Calculated properties

Sc2Hf3Fe (P63/mmc) by WC => calculated band gap 0.00 eV
ordered Zr0.5Ti0.5Te2 (Cmc2_1), P = 1.5 GPa by HSE06 => calculated band gap 0.25 eV
MnPd (P4/mmm), P = 3 GPa by OFR2 (remark: not the ground state) => calculated band gap 0.00 eV
Ti8AgPdZn2 (I4/mmm) by HISS => calculated band gap 0.00 eV
Ti2CrCN2 (Fmm2), P = 8 GPa by HSE06 => calculated band gap 0.00 eV
Pt3Se2 (R32) by HSE06 => calculated band gap 0.00 eV
CrAl (Fd-3m), +3% biaxial strain in the (110) plane, other dimensions held by GW (G0W0@HSE06) => calculated band gap 0.70 eV
CdHg3BeTe5 (R3m) by HSE06 => calculated band gap 0.53 eV
C7H9NO2S (P1) by r2SCAN+D3(BJ) (remark: doubtful: the cell isn't fully relaxed) => calculated band gap 4.34 eV
Hf7AlC2N2 (Pmm2), (001) in-plane biaxial strain of -1.5% by PBEsol => calculated band gap 0.00 eV
BaZnSb2 (P4/nmm), (001) in-plane biaxial strain of +1.6% by HSE12s => calculated band gap 0.00 eV
ordered CsRbCuP0.5As0.5 (Pm) by HSE06 => calculated band gap 1.62 eV
Hf2S3Se (C2/m) by HSE06+D3(BJ) => calculated band gap 1.33 eV
BaCu2Se2 (Pnma), +3% biaxial strain in the (001) plane by GLLB-SC => calculated band gap 1.59 eV; vs measured: unstrained BaCu2Se2 (Pnma): band gap = 1.63 eV (diffuse reflectance)
Hf2Te3OCl4 (Cm) by rev-vdW-DF2 => calculated band gap 0.98 eV
Sr2TiRuO6 (I4/mmm) by HSE06 => calculated band gap 0.00 eV